DFT results

compound  symmetry  system  functional  remark  volume per atom [Å^3/atom]  experiment
Mg$_2$GeTiO$_6$  #9  -  DFT (PBE)  -  12.5  -
Ta$_2$TiCN$_2$  #6  -  DFT (PBE)  -  11.4  -
Cs$_2$CdHgH$_6$  #225  -  PET-MAD-S 1.6 (machine-learned potential)  -  15.6  -
Ti$_3$Co$_2$NiSi$_3$  #38  -3% uniaxial strain parallel to [100]  DFT (PBEsol)  -  12.5  -
Bi$_3$FeAl$_2$O$_9$  #123  -  DFT (PBE)  -  11.1  -
lanthanum oxyiodide  #129  -  DFT (PBE)  -  28.9  volume = 26.12 Å³/atom (diffraction)
GePbCSn  #25  -  PET-MAD-S 1.6 (machine-learned potential)  doubtful: it relaxed to a cell whose proportions differ from the given one's by over 8%  23.4  -
AlGaPAs  #8  -  PET-OMat-S (machine-learned potential)  -  22.2  -
ZrO2  Pbcn  -  MACE-MPA-0 (machine-learned potential)  -  13.3  ZrO2 (P21/c): volume = 11.88 Å³/atom (diffraction)
ordered Sn$_{0.25}$Ge$_{0.75}$  #160  -1% uniaxial strain parallel to [11-20]  r2SCAN meta-GGA  -  25.7  -
ordered Sc$_{0.75}$In$_{0.25}$N  #12  +1.5% uniaxial strain parallel to [001]  DFT (PBE)  -  12.0  -
ordered HfS$_{1.75}$Se$_{0.25}$  #156  -  PET-MAD-S 1.6+D3(BJ) (machine-learned potential)  -  22.7  -
sodium ferrite  #166  moments aligned ferromagnetically  DFT-LDA  -  9.0  NaFeO2 (Pna21): volume = 13.60 Å³/atom (diffraction)
ZnO  P42/mnm  -  DFT (PBE)  -  13.0  ZnO (P63mc): volume = 11.90 Å³/atom (293 K, diffraction)
Hf$_2$Sn$_2$S$_7$Se  #8  -  SevenNet-0 (machine-learned potential)  -  24.1  -
Ta$_2$VC$_3$  #139  -  PET-OMat-S (machine-learned potential)  -  10.6  -
W3MoO12  I4mm  -1% biaxial strain in the (001) plane  PET-OMAD-S (machine-learned potential)  -  13.8  -
Sr$_2$ZnTeO$_6$  #12  -  DFT (PBEsol)  -  12.6  -
Au4Ag  R-3m  -  RPBE  -  18.7  -
austenite (iron)  -  -  PW91  not the ground state  10.6  volume = 11.58 Å³/atom (diffraction)
SnPtS$_4$  #10  -  PBE+D3(BJ)  -  20.0  -
Cd$_3$ZnSeTe$_3$  #160  under an applied pressure of 0.5 GPa  r2SCAN meta-GGA  -  31.6  -
EuGe2  P6/mmm  -  PET-OMat-S (machine-learned potential)  -  24.3  -
LiPdGa$_2$  #225  -  DFT (PBE)  -  14.8  volume = 13.87 Å³/atom (diffraction)
CdLaYO$_4$  #107  -  SevenNet-0 (machine-learned potential)  -  15.3  -
Ag$_3$Zn$_3$Ge$_2$  #25  -  DFT (PBE)  -  17.2  -
Ni2NBr  P-4m2  -  PET-OMAD-S (machine-learned potential)  -  14.6  -
Hf3NbO8  Pm-3m  -3% biaxial strain in the (001) plane  PET-OMat-S (machine-learned potential)  -  10.3  -
CdSnSi$_2$O$_7$  #5  (001) in-plane biaxial strain of +1.5%  DFT (PBE)  -  12.6  -
calcium carbide-I  -  -  DFT (PBEsol)  -  15.4  CaC2 (P-1): volume = 16.32 Å³/atom (diffraction)
Ru2Ni2SiGe  P3m1  -  PET-OMat-S (machine-learned potential)  -  12.5  -
zinc-blende cadmium selenide  #216  (111) in-plane biaxial strain of -0.75%  PBE+D4  -  28.6  unstrained CdSe (P63mc): volume = 28.05 Å³/atom (diffraction)